DFT results

| Formula | Space group | Case | Theory | Result | experiment |
|---|---|---|---|---|---|
| hafnium indium carbide MAX phase | - | - | PET-OMat-S (machine-learned potential) | ΔEf -0.75 eV per atom | - |
| tetragonal BiZn4Se2Cl | I4/mmm, no. 139 | - | r²SCAN | volume 20.5 Å^3/atom | - |
| Y3ZrAs4 | Cmmm | - | HSE | volume 23.1 Å^3/atom | - |
| trigonal AlIn5N3Sb3 | P3m1, no. 156 | - | MS-B86bl | theoretical bandgap energy 0.00 eV | - |
| orthorhombic Sn4Ir4MgLi | Pmm2, no. 25 | - | r²SCAN | density of states within about 0.2 eV of the Fermi energy 0.395 states/eV per atom | - |
| Sc2TiIn | P4/mmm | - | GGA-PBEsol | Debye temperature from elastic constants 339.4 K | - |
| chalcopyrite AgInSe2 | I-42d | +0.8% uniaxial strain along [001] | SevenNet-l3i5 (machine-learned potential) | volume 29.1 Å^3/atom | unstrained AgInSe2 (I-42d): volume 27.00 Å³/atom (diffraction) |
| SeO2 | P42/mnm | - | r²SCAN+D3(BJ) | theoretical bandgap energy 0.00 eV | - |